Computed values

With SG4, we obtain for Ca2RhLiN (space group P4/mmm, no. 123) (remark: without LO-TO splitting) an ω_max(Γ) of 733 cm⁻¹.
Calculations on AgNCO (space group Cmcm) (+2% biaxial strain in the (100) plane, other dimensions held) with M11-L yield a computed energy band gap of 2.6 eV. In experiments on unstrained AgNCO (Cmcm), the optical gap is 4.0 eV (optical).
With r2SCAN, we obtain for Fe4Al3 (space group I4/mmm, no. 139) (+1.5% uniaxial strain along [001]) a net spin moment of 1.3 μB per atom.
With PET-OMat-S (machine-learned potential), we obtain for SnSi13 (space group R3m, no. 160) a V/N of 21 Å³/atom.
Calculations on ScInY2N4 (space group C2/m) with r2SCAN yield an average of the 6 shortest interatomic distances from the Y site of 2.394 Å.
Calculations on InSb3SeTe5 (space group R3m, no. 160) with r2SCAN+D3(BJ)-ATM yield a formation energy from the elements of -0.2 eV atom⁻¹.
Calculations on Cd3Pt4In (space group I4/mmm) with BEEF-vdW yield a N(E) within ~0.2 eV of EF of 0.281 states/eV per atom.
Calculations on SrSi (space group R-3m, no. 166) with HSE06 yield a V/N of 30 Å³/atom. Measurements on SrSi (Cmcm) find a volume of 27.64 Å³/atom (diffraction).
Calculations on Sr2WCO6 (space group P-1, no. 2) with r2SCAN yield a polycrystalline shear modulus in the Voigt-Reuss-Hill approximation of 45.30 GPa, a polycrystalline Young's modulus (Hill) of 122.3 GPa, a Poisson's ratio (Hill) of 0.350, a longitudinal wave velocity of the polycrystalline aggregate of 5.544 km s⁻¹ and a speed of sound (shear waves, polycrystal) of 2.660 km s⁻¹.
With PBEsol on HSE06 bands + SOC, we obtain for GeSi5 (space group I-4m2) (-2.4% uniaxial strain along [001]) (remark: doubtful) a directionally averaged electron mobility at 300 K of 1992 cm²/(V s), an electron mobility along the stress direction at 300 K of 396.2 cm²/(V s), an average electron mobility perpendicular to the stress at 300 K of 2790 cm²/(V s), a one-third of the trace of the hole mobility tensor at 300 K of 6758 cm²/(V s), a μh along the stress axis at 300 K of 6773 cm²/(V s) and a mean transverse hole mobility μh (⊥ loading axis, T = 300 K) of 6751 cm²/(V s).
Calculations on AgPd2Sn (space group P4mm, no. 99) with PBEsol yield a V/N of 17 Å³/atom.
Calculations on Ba2Nb2O7 (space group C2/m, no. 12) (at 4 GPa) with SevenNet-l3i5 (machine-learned potential) yield a minimum optical phonon frequency ω_min at the Γ point (imaginary modes negative) of 52.82 cm⁻¹.
With PBEsol, we obtain for Pb2VO4 (space group I4/mmm) a minimum optical phonon frequency ω_min at the Γ point (imaginary modes negative) of -44.76 cm⁻¹.
With LDA, we obtain for Cr3N (space group P-6m2, no. 187) a N(E) within ~0.2 eV of EF of 1.432 states/eV per atom, a mean magnitude of the group velocity on the Fermi surface of 1.903 10⁵ m/s and a maximum local spin moment of 0.000 Bohr magnetons.
Calculations on MoVS2Se2 (space group P3m1) (at 3 GPa) with rVV10 yield a V/N of 19 Å³/atom.
With WC, we obtain for Zn2PbO4 (space group Cmmm, no. 65) a N(E) within ~0.2 eV of EF of 0.097 states/eV per atom.
Calculations on VWIrNi (space group Pmmm) with HSE12 yield a V/N of 13 Å³/atom.
Calculations on Cu4Ni (space group C2/m, no. 12) with LDA yield a computed energy band gap of 0.0 eV. Experiment gives Cu0.8Ni0.2 (alloy) a band gap of 0 eV (metallic, no gap).
Calculations on thortveitite (Sc2Si2O7) (space group C2/m, no. 12) with r2SCAN+rVV10 yield a formation energy from the elements of -3.5 eV atom⁻¹.
With PBEsol, we obtain for Sr3Ag2Mg2P4 (space group P-3m1, no. 164) (+1% biaxial strain in the (10-10) plane) (remark: doubtful: the gap is so narrow that the bands may be crossed or inverted) a computed energy band gap of 0.1 eV.
Calculations on Ga3Al2PAs4 (space group R3m, no. 160) with LAK (remark: doubtful: it includes the strain energy of another functional's geometry) yield a formation energy from the elements of -0.5 eV atom⁻¹.
With PBEsol, we obtain for LaOBr (space group P4/nmm, no. 129) a V/N of 21 Å³/atom. In experiments on LaOBr (P4/nmm), the volume is 21.07 Å³/atom (diffraction).
With PET-MAD-S 1.6+D3(BJ) (machine-learned potential), we obtain for CdHg5Se2Te4 (space group C2, no. 5) an incompressibility of 43 GPa.
With PBEsol, we obtain for In4SnO8 (space group C2/m, no. 12) (-2.4% uniaxial strain along [001]) a minimum optical phonon frequency ω_min at the Γ point (imaginary modes negative) of 60.23 cm⁻¹.
Calculations on Y2VPt3 (space group R-3m, no. 166) with LDA yield a N(E) within ~0.2 eV of EF of 1.062 states/eV per atom, a spin polarization near EF of 23.19 % and a maximum local spin moment of 1.037 Bohr magnetons.
With PBEsol, we obtain for CdCu2O3 (space group Pmmn, no. 59) (remark: doubtful: a missing or small moment may come from starting with too little spin, or none) a N(E) within ~0.4 eV of EF of 0.292 states/eV per atom.
With PBEsol, we obtain for ZnCdHg2SeS2Te (space group Pm, no. 6) a V/N of 26 Å³/atom.
With BEEF-vdW, we obtain for Sn2NiF6 (space group P-3, no. 147) an effective mass of electrons of 2.97 m_0.
Calculations on Zn2STe (space group R3m, no. 160) (+2% biaxial strain in the (10-10) plane) with PBEsol on HSE06 bands + SOC yield a directionally averaged electron mobility at 300 K of 429.2 cm²/(V s), an average electron mobility in the strained plane at 300 K of 439.5 cm²/(V s), an electron mobility perpendicular to the strained plane at 300 K of 408.6 cm²/(V s), a one-third of the trace of the hole mobility tensor at 300 K of 131.7 cm²/(V s), a mean μp within the strained plane at T = 300 K of 86.25 cm²/(V s) and a μp normal to the strained plane at 300 K of 222.7 cm²/(V s).
Calculations on Ti4MoCo3 (space group P4/mmm) with EAM (force field) yield an elastic stiffness constant C44 of 86.82 GPa, a Poisson's ratio (Hill) of 0.343, a longitudinal wave velocity of the polycrystalline aggregate of 5.546 km s⁻¹, a speed of sound (shear waves, polycrystal) of 2.712 km s⁻¹ and a Debye temperature from elastic constants of 368.6 K.
With HSE06, we obtain for Cu2Sn3 (space group P-3m1, no. 164) (remark: without LO-TO splitting) an ω_max(Γ) of 152 cm⁻¹.
With r2SCAN+rVV10+SOC, we obtain for Mg2Pb2SnS5 (space group R3m, no. 160) (-2.4% uniaxial strain along [0001]) a computed energy band gap of 0.4 eV.